Computed values

Crystal	Symmetry	System	Functional	Remark	Largest spin moment on one atom [μB]	observed
full-Heusler AuBa₂Sb	-	neutral Au antisite on the Sb site (Au_Sb), 32-atom simulation cell	PBEsol+D3(BJ)	-	0.046	-
tavorite-type FFeO₄S	C2/c, monoclinic	-	MGGAC	not the ground state	4.319	ordered moment = 4.32 μB (for Fe, 2 K, neutron powder diffraction)
RbC	Pnma	neutral C vacancy (5-fold site), 32-atom cell	r²SCAN	doubtful: two programs disagree under PBEsol	1.594	-
Zn17BS18	R3m	-	r2SCAN-L	doubtful: the moment doesn't fit the electron count, so bands are partly filled on this k-mesh	0.090	-
FeLiO₆Ti₂	R3, rhombohedral	-	r²SCAN	not the ground state	4.017	-
GdO₄Sr₂ (010) surface	Pbam, orthorhombic	film thickness 10.0 Å	HSE06	-	6.818	-
AuNiPd₂ (110) surface	P4/mmm, tetragonal	film thickness 7.9 Å	HSE06	-	1.524	-
CoRhSe₄Ti (010) surface	Cm, monoclinic	film thickness 8.7 Å	HSE06	-	2.349	-
Ag₃F₇Mn (010) surface	Cm, monoclinic	film thickness 3.5 Å	HSE06	-	2.618	-
ScCrS3	R-3	-	r²SCAN	-	2.870	-
As₂CoU	P4/nmm, tetragonal	-	HSE06	-	1.581	-
AsMnS₃Se	P1̄, triclinic	-	HSE06	-	3.304	-